Computed values

ZrIr$_{4}$Pt$_{2}$Al$_{3}$(001) surface (P4/mmm, #123) by r2SCAN -> surface energy 2.38 J/m2
CuAlSiTe$_{4}$ (I-4, #82) by HSE06 -> calculated least direct gap 1.29 eV
Si: the Si(001) surface with 3 O and 1 H added, structure 844ce3 by PBEsol -> energy from the start -7.99 eV
LuYTi$_{4}$Si$_{2}$ (Amm2, #38) by r2SCAN -> volume 19.4 Å³/atom
LiBiMgCl$_{6}$ (R3, #146) by an optimally tuned hybrid with spin-orbit coupling -> calculated band gap 5.08 eV
AuBr (aurous bromide) (P4$_{2}$/ncm, #138) by r²SCAN+rVV10 -> density 8.45 g/cm³, energy above competing phases 8 meV/atom, cohesive energy 2.75 eV/atom; vs lab value: AuBr (phase not stated): density = 7.9 g/cm³, cohesive energy = 122.3 kcal/mol (298 K)
Nd$_{2}$Re$_{3}$Si$_{5}$ (P4/mnc, #128) by r2SCAN -> volume 17.3 Å³/atom; vs lab value: volume = 17.10 Å³/atom (diffraction)
defect chalcopyrite HgAl$_{2}$Te$_{4}$ by HSE06 -> calculated least direct gap 1.96 eV